compound & space group & case & method & computed smallest direct gap [eV] & observed \\
\hline
CdMg$_4$O$_5$ & I$\bar{4}$m2, No. 119 & - & evGW0@r²SCAN & 3.925 & - \\
ScInN$_2$ & R$\bar{3}$m, No. 166 & under 3 GPa & HSE06 hybrid DFT & 3.779 & - \\
BaAu$_2$SiTe$_3$Se & P1, No. 1 & ε_[100] = +0.8%, uniaxial & r²SCAN+SOC & 1.061 & - \\
tetragonal KN$_3$ & - & ε_[100] = -1%, uniaxial & MS1 & 4.633 & - \\
wurtzite-derived Zn$_2$PN$_3$ & - & ε$_{biax}$ = +1% in the (010) plane & GGA-PBEsol & 3.276 & - \\
3R β-CuCNS & - & ε_[11$\bar{2}$0] = -1%, uniaxial & GGA-PBEsol & 2.397 & CuCNS (rhombohedral beta-CuCNS, R3m): smallest direct gap 3.84 eV (film, UV-vis absorption) \\
La$_3$YIn$_4$S$_{12}$ & Pm, No. 6 & - & r2SCAN meta-GGA & 1.974 & - \\
In3GaSe2S2 & R3m & +3% uniaxial strain along [11-20] & DD-RSH-CAM+SOC & 1.507 & - \\